Calculated properties

| formula | symmetry | method | bulk modulus K [GPa] | expt. |
|---|---|---|---|---|
| Pd3B2 | R-3c, No. 167 | GGA-PBEsol | 200 | - |
| NiZrGe | P-62m, No. 189 | MACE-MPA-0 (machine-learned potential) | 154 | - |
| LiMgPdSn-type GaCoFeCr | - | GGA-PBEsol | 223 | - |
| AuPtSr4 | P4/mmm, No. 123 | MACE-MPA-0 (machine-learned potential) | 29 | - |
| Al4GaP5 | I-4, No. 82 | PET-MAD-S 1.6 (machine-learned potential) | 80 | - |
| Zr2HfSe3Te3 | P3m1, No. 156 | rVV10 | 31 | - |
| Ti3W3Al2C4 | P3m1 | PET-MAD-S 1.6 (machine-learned potential) | 194 | - |
| CuTi3 | Pm-3n, No. 223 | PET-MAD-S 1.6 (machine-learned potential) | 120 | - |
| InNbHf2C | P4/mmm, No. 123 | PET-OMat-S (machine-learned potential) | 146 | - |
| Mg3N2 (magnesium nitride) | P6_3/mmc, No. 194 | r²SCAN | 119 | - |
| CaV2O6 (calcium metavanadate) | C2/m, No. 12 | GGA-PBEsol | 28 | bulk modulus = 49.1 GPa (powder, high-pressure synchrotron X-ray diffraction) |
| Sn2TeSe6 | P-31m, No. 162 | rVV10 | 31 | - |
| AlGa2NP2 | P3m1, No. 156 | PET-OMAD-S+D3(BJ) (machine-learned potential) | 103 | - |
| Co3WSi4 | R3, No. 146 | PET-OMat-S (machine-learned potential) | 188 | - |
| AlAuTa2 | I4/mmm, No. 139 | HSE | 190 | - |
| Lu2NS | P6_3/mmc, No. 194 | PET-OMat-S (machine-learned potential) | 123 | - |
| Ta3MgB8 | P6/mmm, No. 191 | HSE | 254 | - |
| PbCo4Mn3 | I4/mmm, No. 139 | PET-OMat-S (machine-learned potential) | 168 | - |
| BeMgGe2AsP3 | P1, No. 1 | r²SCAN | 76 | - |
| VW2 | P-3m1 | GGA-PBEsol | 283 | - |
| VWSi2 | P-6m2, No. 187 | PET-OMAD-S (machine-learned potential) | 201 | - |
| TiHf2C3 | I4/mmm, No. 139 | GGA-PBEsol | 254 | - |
| Zn2CdMg2Te5 | R3m, No. 160 | PET-OMat-S (machine-learned potential) | 37 | - |
| Hf3Ru2Fe | P4/mmm | GGA-PBEsol | 204 | - |
| ZnHgSe2 | Pmc2_1, No. 26 | MACE-MPA-0 (machine-learned potential) | 48 | - |
| Zr6Se3S | Amm2, No. 38 | rVV10 | 66 | - |
| MgYAlPb2 | P3m1 | GGA-PBEsol | 52 | - |
| CdBeSi2P4 | I-4, No. 82 | GGA-PBEsol | 89 | - |
| CuHgSe2 | P3m1, No. 156 | PET-OMAD-S (machine-learned potential) | 60 | - |
| Sn2MgPb2S5 | R-3m, No. 166 | GGA-PBEsol | 63 | - |
| Zn4KSb3 | P4/mmm, No. 123 | HSE | 27 | - |
| Ni2ZrGe | P6_3/mmc, No. 194 | MACE-MPA-0 (machine-learned potential) | 169 | - |